wurtzite ZnTe (space group P63mc) (+1% uniaxial strain along [11-20]) was studied in HSE12s, where its theoretical band gap equals 2.28 eV. As measured, ZnTe (P63mc) has a band gap of 2.3 eV (nanostructure, micro-photoluminescence of single nanowires at room temperature). Within r2SCAN+D3(BJ), BaSr2Ca3 (space group P4/mmm) (under biaxial strain of +2% in the (100) plane, other dimensions fixed) is found to have a density of states within about 0.2 eV of the Fermi level of 1.457 states/eV per atom, an energy relative to the unstrained cell of 3.315 meV/atom and a mean in-plane stress, positive in tension of 0.482 GPa. Within RPA@r2SCAN, NaYSSe (space group R3m) (remark: doubtful: it includes the strain energy of another functional's geometry) is found to have a formation energy of -2.11 eV per atom. Pt3Fe3Cu2 (space group Cmmm) (on the lattice of Ni3Fe3Cu2) was studied in DFT-HSE06, where its net magnetic moment equals 1.35 μB per atom. RhNi2Cu5 (space group C2/m) was studied in MGGAC, where its density of states within about 0.2 eV of the Fermi level equals 0.930 states/eV per atom. MgC2 (space group P42/mnm) (+1.5% biaxial strain in the (110) plane) was studied in DFT-HSE06, where its lattice constant a equals 3.947 Å, its lattice constant c equals 5.016 Å, its density equals 2.054 g/cm³, its mean distance to the nearest neighbour equals 1.553 Å, its shortest distance from C to its first shell of neighbours equals 1.244 Å and its longest distance from C to its first shell of neighbours equals 1.248 Å. In the lab, unstrained MgC2 (tetragonal, P42/mnm) shows a = 3.92, c = 5.02 Å and a density of 2.1 g/cm³. Within HSE12s, La3Sc3P2As3Sb (space group Cm) is found to have a theoretical band gap of 0.00 eV. Ti5Ni3 (space group P4/mmm) (-1.2% biaxial strain parallel to (001)) was studied in DFT-r2SCAN, where its strain normal to the (001) plane equals 1.745 %. FeGa4Al (space group I4/mcm) was studied in DFT-r2SCAN, where its net magnetic moment equals 0.25 μB per atom. Within DFT-HSE06, In4NAsBi2 (space group P3m1) (on the lattice of In4NAsSb2) is found to have a theoretical band gap of 0.00 eV. BiAs5Se6Te3 (space group P3m1) was studied in TM, where its mean electron effective mass equals 0.11 electron masses. FePd2Au (space group R-3m) was studied in EAM (force field) (remark: without LO-TO splitting), where its highest zone-center phonon frequency equals 232 cm⁻¹. Within DFT-HSE06, Ba6Ni5O15 (space group R32) (+1% biaxial strain in the (10-10) plane) is found to have a net magnetic moment of 0.08 μB per atom. CoPS (space group P213) was studied in DFT-PBEsol, where its formation energy equals -0.71 eV per atom. Fe3As (space group Pm-3n) was studied in DFT (LDA), where its net magnetic moment equals 1.69 μB per atom. Nb3CrAl2C2 (space group P3m1) was studied in DFT-PBEsol, where its volume equals 13.5 Å³ per atom. Within LAK, TiMoN2 (space group P63/mmc) is found to have a density of states within about 0.2 eV of the Fermi level of 0.421 states/eV per atom. MnFeSi2 (space group P2_1) was studied in PET-OMat-S (machine-learned potential), where its volume equals 11.2 Å³ per atom. MoNi7 (space group Fm-3m) was studied in DFT-PBEsol, where its lowest optical phonon at the zone centre (negative if imaginary) equals 115.5 cm⁻¹. Within PBEsol+DMFT, ZrNbCN (space group Pmma) (+0.5% biaxial strain parallel to (001)) is found to have a largest lasting moment of a d shell in the paramagnet of 0.079 μB, a largest instantaneous moment of a d shell of 1.646 μB and a mass enhancement of the quasiparticles of 1.041. Pb2SeS (space group P4/mmm) (+1.5% biaxial strain parallel to (001)) was studied in TPSS, where its volume equals 28.8 Å³ per atom. Within DFT-PBEsol, YSc2Si4 (space group Immm) (remark: without LO-TO splitting) is found to have a highest zone-center phonon frequency of 468 cm⁻¹. Within vdW-DF-C09, Ge3Se2S (space group Amm2) (+1.6% biaxial strain in the (001) plane) is found to have a density of states within about 0.2 eV of the Fermi level of 0.067 states/eV per atom. Within DFT (LDA), RbI (space group R3m) is found to have a volume of 44.7 Å³ per atom. In the lab, RbI (Fm-3m) shows a volume of 49.47 Å³/atom (diffraction). Within DFT-PBEsol, NaLi2LuP2 (space group P-3m1) is found to have an elastic constant C13 of 19.59 GPa, an elastic constant C33 of 39.25 GPa, an elastic constant C44 of 53.71 GPa, a Poisson's ratio (Hill average) of 0.108, a longitudinal speed of sound in a polycrystal of 4.755 km/s and a transverse speed of sound in a polycrystal of 3.152 km/s. Within DFT-r2SCAN, Pb3HgTe4 (space group P4/mmm) (under an applied pressure of 4 GPa) is found to have a volume of 30.8 Å³ per atom. Within DFT (LDA), Kr (space group Fm-3m) (under an applied pressure of 6 GPa) is found to have a volume of 27.7 Å³ per atom. Within DFT-PBEsol, NiCo6Ag (space group P4/mmm) is found to have a lowest optical phonon at the zone centre (negative if imaginary) of 106.4 cm⁻¹. CrV3P4 (space group Pm) (lattice parameters set to CrMn3P4 values) was studied in DFT-r2SCAN, where its theoretical band gap equals 0.00 eV. CsVBr6 (space group F-43m) was studied in DFT-r2SCAN (remark: doubtful), where its hole mass (harmonic mean over directions) equals 1.485 m_e. Within DFT (LDA), LaCu7O12 (space group Im-3) (remark: doubtful: it includes the strain energy of another functional's geometry) is found to have a formation energy of -1.17 eV per atom. Within DFT-HSE06, KAg3HfTe4 (space group P-43m) is found to have a volume of 36.2 Å³ per atom.